DFT results

Co4SiGe (space group Pmn21) was studied in PBEsol+DMFT, where its largest lasting moment of a d shell in the paramagnet equals 0.330 μB, its largest instantaneous moment of a d shell equals 1.430 μB and its mass enhancement of the quasiparticles equals 1.621.
Mo₄W (space group C2/m) was studied in r2SCAN meta-GGA, where its density of states within about 0.2 eV of the Fermi level equals 0.556 states/eV per atom.
Cu₄BaP₂ (space group R-3m) (-3% (0001) biaxial strain) was studied in PET-OMat-S (machine-learned potential), where its volume equals 16.2 Å³/atom.
Ir₂CaBa₃O₈ (space group P-3m1) was studied in DFT-LDA, where its density of states within about 0.4 eV of the Fermi level equals 0.432 states/eV per atom and its largest spin moment on one atom equals 0.000 μB.
Pt₅CoFe (space group R3m) was studied in r2SCAN meta-GGA, where its energy of formation equals -0.15 eV/atom.
CuNi₃Ca₂SiGe (space group P3m1) was studied in r2SCAN meta-GGA, where its density of states within about 0.2 eV of the Fermi level equals 0.486 states/eV per atom, its shear modulus (Hill average) equals 43.96 GPa, its Young's modulus (Hill average) equals 112.0 GPa, its elastic constant C11 equals 219.8 GPa, its elastic constant C12 equals 72.53 GPa and its elastic constant C13 equals 23.65 GPa.
When Sc2O3 (Ia-3) at ambient pressure is measured, the volume is 11.92 Å³/atom (diffraction). Within rigid-ion Morse (force field), B-type Sc2O3 (space group C2/m) (at 1.5 GPa) is found to have a volume of 11.5 Å³/atom.
Co₂VHfB₆ (space group C2/m) was studied in r2SCAN meta-GGA, where its volume equals 8.4 Å³/atom.
GeIn₄STe₆ (space group P-3m1) was studied in rev-vdW-DF2, where its volume equals 29.3 Å³/atom.
Within rev-vdW-DF2, platinum disulfide (space group P6₃mc) (using the PbS₂ cell parameters) is found to have a hole mass (harmonic mean over directions) of 1.030 m_e, an elastic constant C11 of 101.1 GPa, an elastic constant C12 of -0.08 GPa, an elastic constant C13 of -5.90 GPa and an elastic constant C33 of -1.35 GPa.
Cd₃Ni₉CN₂ (space group P-3m1) was studied in HSE06 hybrid DFT, where its density of states within about 0.4 eV of the Fermi level equals 0.407 states/eV per atom.
Within MS-PBEl, V₂CO (space group P6₃/mmc) is found to have a density of states within about 0.2 eV of the Fermi level of 0.572 states/eV per atom.
Within HSE06 hybrid DFT, IrRh6In (space group P4/mmm) is found to have a density of states within about 0.2 eV of the Fermi level of 0.578 states/eV per atom.
Within GGA-PBEsol, Cs2PdIClBr2 (space group Pm) is found to have a bulk modulus of 9 GPa.
CuPt₄Fe₃ (space group P4/mmm) was studied in SevenNet-l3i5 (machine-learned potential), where its bulk modulus equals 219 GPa.
Within DFT-LDA, AlCoFe₂C (space group P4/mmm) (external pressure of 1.5 GPa) (remark: doubtful) is found to have a volume of 9.7 Å³/atom.
Within DFT-LDA, Cs₄Ag₂PBi (space group Amm2) is found to have a mean electron mass of 0.37 m_e.
Within r2SCAN+rVV10, Ge₄SiC₃ (space group Pmm2) (external pressure of 4 GPa) is found to have a volume of 15.7 Å³/atom.
Within GW (G₀W₀@HSE06), Ge₄SeTe₃ (space group Pm) (-1.6% strain applied along the [100] axis) is found to have a theoretical smallest direct gap of 0.493 eV.
PbCs₂Te₂ (space group Ibam) (-2.4% (001) biaxial strain) was studied in HSE06 hybrid DFT, where its volume equals 50.4 Å³/atom.
RuCaSr₂O₆ (space group I4/m) (-2.4% (001) biaxial strain) was studied in GGA-PBEsol, where its density of states within about 0.2 eV of the Fermi level equals 0.343 states/eV per atom, its spin polarisation near the Fermi level equals 81.15 %, its largest spin moment on one atom equals 1.241 μB, its energy relative to the unstrained cell equals 10.57 meV/atom and its mean in-plane stress, positive in tension equals -5.317 GPa.
SnPdAgAu (space group Ama2) was studied in GGA-PBEsol, where its theoretical band gap equals 0.00 eV.
Al₃Co₄Cr (space group P4/mmm) was studied in LDA+SOC, where its net moment equals 0.40 μB/atom.
Within SevenNet-0 (machine-learned potential), PtLaGe₂ (space group Cmcm) (remark: without LO-TO splitting) is found to have a top optical phonon of 214 cm-1.